oP10-FeB4 by PBEsol -> volume per atom 7.0 Å³/atom [observed: volume = 7.28 Å³/atom (diffraction)]